With HSE06, we obtain for Cu2ZnTiS4 (space group I-4, tetragonal) a mean atomic volume of 19.2 Å3/atom.
Calculations on Ba<sub>3</sub>IrN<sub>3</sub> (space group No. 176) with r²SCAN yield a mean atomic volume of 22.8 Å3/atom.
Calculations on AuGe (space group No. 51) (ISPIN = 1) with r²SCAN yield a mean atomic volume of 20.5 Å3/atom.
With PBEsol, we obtain for Ni<sub>2</sub>TiTe<sub>2</sub> (space group No. 164) a mean atomic volume of 19.9 Å3/atom.
With r2SCANh, we obtain for VW<sub>6</sub>O<sub>12</sub> (space group No. 146) a mean atomic volume of 12.8 Å3/atom.
With r2SCAN+rVV10, we obtain for Cs<sub>2</sub>NaInBi<sub>2</sub> (space group No. 72) a mean atomic volume of 40.5 Å3/atom.
With r²SCAN, we obtain for CaSi(BO3)2 (space group R-3) a mean atomic volume of 9.4 Å3/atom.
Calculations on Bi<sub>2</sub>PTe<sub>3</sub>I<sub>3</sub> (space group No. 157) with rev-vdW-DF2 yield a mean atomic volume of 36.0 Å3/atom.
Calculations on Ba3Ir2O9 (space group P63/mmc) with HSE06 yield a mean atomic volume of 14.7 Å3/atom.
Calculations on Li2HfTa2Ir3Ga2As (space group Imm2) with HSE06 yield a mean atomic volume of 15.5 Å3/atom.
With r2SCANh, we obtain for CdGa<sub>12</sub>P<sub>12</sub>S (space group No. 146) a mean atomic volume of 20.5 Å3/atom.
Calculations on NaCaSnBrCl<sub>4</sub> (space group No. 14) with r2SCAN+rVV10 yield a mean atomic volume of 26.4 Å3/atom.
With r2SCAN+rVV10, we obtain for AlGe<sub>8</sub>Sb (space group No. 31) a mean atomic volume of 23.9 Å3/atom.
Calculations on CdSi7P2 (space group I-4m2) with r2SCAN+rVV10 yield a mean atomic volume of 20.6 Å3/atom.
With r2SCAN+rVV10, we obtain for ZnSnSbP (space group No. 9) a mean atomic volume of 26.3 Å3/atom.
With r²SCAN, we obtain for cubic SrNbO<sub>3</sub> a mean atomic volume of 13.2 Å3/atom. As measured, SrNbO3 (Pnma) has a volume of 13.07 Å³/atom (diffraction).